Computed values

With the study of adsorption in BEEF-vdW (on RPBE's structures), we obtain for the (110) A15 Nb3Te surface a Bayesian error estimate σ for the adsorption energy of hydrogen (BEEF-vdW) of 0.06 eV, a Bayesian error estimate for the OH adsorption energy (BEEF-vdW) of 0.20 eV and a BEEF-vdW ensemble uncertainty in the adsorption energy difference between H and OH of 0.14 eV.

With DFT (r2SCAN), we obtain for NdMg2Ga4 (Immm) (remark: 4f levels left out) a computed band gap of 0.00 eV.

With DFT (r2SCAN), we obtain for ordered Mg0.25Cd0.5Zn0.25S (I-42m, #121) a high-frequency dielectric constant ε∞ (r2SCAN) of 4.97.

Calculations on MgZnTe2 (P-4m2) with r2SCAN+rVV10 yield a crystallographic density Dx of 4.66 g cm⁻³, a formation energy ΔEcp relative to the most competing phases of 21 meV/atom and a crystal binding energy relative to isolated atoms of 2.89 eV per atom.

Calculations on Ba3Zr2O7 (I4/mmm) with G0W0 from r2SCAN (with r2SCAN's spin-orbit coupling added) yield a computed minimum direct band gap (G0W0+SOC) of 5.39 eV and a computed energy difference between the lowest direct and fundamental quasiparticle gaps (G₀W₀ including spin–orbit coupling) of 0.20 eV.

Calculations on the (0001) CaBi2Te4 surface (R-3m, #166) with r2SCAN+rVV10 yield an electron affinity χ from a semilocal functional of 4.18 eV and an ionization potential (semilocal DFT) of 5.07 eV.

Calculations on Tl3PO4 (P63, #173) with hybrid DFT (HSE06) yield a V/N of 21.8 A^3/atom.

With DFT (r2SCAN), we obtain for the (111) Ti2Ge surface (Pnma, #62) a surface energy per unit area of 1.96 J m⁻².

Calculations on inverse spinel Zn2SnO4 (Imma, #74) (ion: O, by: vacancy, directions: 3) with a learned potential (on structures that it relaxed and DFT didn't) yield an Em(V_O) for 3D percolation (MLIP) of 1.92 eV.

With an optimally tuned hybrid (PBE-based, with a spin-orbit correction), we obtain for Ba3MoO6 (P21/c) a computed optimally tuned hybrid-functional separation between the lowest direct gap and the fundamental gap of 0.13 eV.

Calculations on interstitial Cl in Ca4Ni3(CN)2C (C2/m) with DFT (r2SCAN) (remark: for that concentration alone) yield a Cl–host binding energy for a single guest atom of 1.94 eV.

With HSEsol, we obtain for ordered Mg0.25Cd0.75Se (P-43m, #215) a computed minimum direct band gap of 1.93 eV, a computed E_gap with SO coupling of 1.79 eV, a crystallographic density Dx of 5.13 g cm⁻³ and a formation energy ΔEcp relative to the most competing phases of 9 meV/atom.

With G0W0 from r2SCAN, with the vacuum from r2SCAN, we obtain for the (110) MgTe surface (F-43m, #216) a G0W0 electron affinity of 3.13 eV and an ionisation energy of the most stable surface (G₀W₀) of 7.26 eV.

With r2SCAN+D4, we obtain for the (0001) HfCl surface (R-3m, #166) a surface energy per unit area of 0.10 J m⁻².

Calculations on the Mg_{i} defect in scheelite-type ErVO4 with r2SCAN, against HSE06's band edges (remark: 4f levels left out) yield a donor level below the CBM of 0.42 eV and a deepest defect level measured from the nearest band edge of 1.66 eV.

With DFT (r2SCAN), we obtain for the V_{C}[0] defect in TiMoC2 (R-3m, #166) (C-rich) a defect formation enthalpy ΔHf of -0.31 eV.

Calculations on Sc6GeTe5 (P-62m, #189) with DFT (r2SCAN) yield a computed band gap of 0.00 eV.

Calculations on Y5Si3 (P63/mcm) with DFT (r2SCAN) yield a formation energy of -0.78 eV per atom.

With hybrid DFT (HSE06), we obtain for SmNbO4 (C2/c, #15) (remark: 4f levels left out) a computed band gap of 5.30 eV. Measurements on it find a band gap of 4.95 eV (monoclinic fergusonite, powder, UV-vis diffuse reflectance).

Calculations on 2H-CuAlO2 with r2SCAN+U+rVV10 yield a modulus of rigidity (G) of 89 GPa and a Young's modulus E of 231 GPa.

Calculations on the (211) Ti6ZnSb surface (Pm-3, #200) with DFT (PBEsol) yield a surface energy per unit area of 1.88 J m⁻².

With DFT (r2SCAN), we obtain for the (100) TlAgV2O6 surface (C2/c, #15) (against: SiC) (remark: about 2.0 eV more on a face of like energy) an ionization potential (semilocal DFT) of 5.78 eV and an electron affinity χ from a semilocal functional of 3.13 eV.

With DD-r2SCANH with spin-orbit coupling, we obtain for KAsSe2 (Cc, #9) a DD-r²SCANH direct–fundamental gap difference Eg,dir − Eg of 0.13 eV.

Calculations on the (001) K3Ta(O2)4 surface (I-42m, #121) with DFT (r2SCAN) yield a surface energy per unit area of 0.37 J m⁻².

With the study of adsorption in HSE06 (starting from r2SCAN's structures), we obtain for the (0001) Zr2B surface (R-3m, #166) a ΔE_O* (HSE06) of -3.473 eV.

With DFT (r2SCAN), we obtain for Fe4AlGe (C2/m) (remark: 43% if the elements aren't told apart) a fractional area of the dominant set of symmetry-equivalent faces on the Wulff polyhedron of 27 %.

With r2SCAN+rVV10, we obtain for perite PbBiO2Cl a splitting between the lowest and next conduction bands at the conduction band minimum of 0.81 eV, a smallest energy separation to the next band among states near the valence band maximum of 0.00 eV, a minimum eigenvalue of the hole effective-mass tensor of 1.25 m_e, a largest principal effective mass of holes of 2.98 m_e, an energy separation between the VBM and the opposite-spin valence band edge of 0.00 eV and a VB1–VB2 splitting at the VBM of 0.87 eV.

Calculations on CaPtF6 (R-3) with an optimally tuned hybrid with spin-orbit coupling yield a computed band gap of 7.55 eV.

Calculations on Sr14Nb6O29 (P1) with r2SCAN+U, scaled to measurement yield a r2SCAN+U-derived photon energy of Mn(II) emission of 1.85 eV.

With DFT (r2SCAN), we obtain for the (114) MnCo5Ga2 surface (I4/mmm, #139) a surface energy per unit area of 2.03 J m⁻².

With DFT (r2SCAN), we obtain for ordered AgAlSe1.5S0.5 (C2, #5) a crystallographic density Dx of 4.72 g cm⁻³, a formation energy ΔEcp relative to the most competing phases of 3 meV/atom and a crystal binding energy relative to isolated atoms of 3.71 eV per atom.

With DFT (r2SCAN), we obtain for the (103) Zr2Au surface (I4/mmm, #139) (remark: perhaps lowered by a distortion) a surface energy per unit area of 1.56 J m⁻².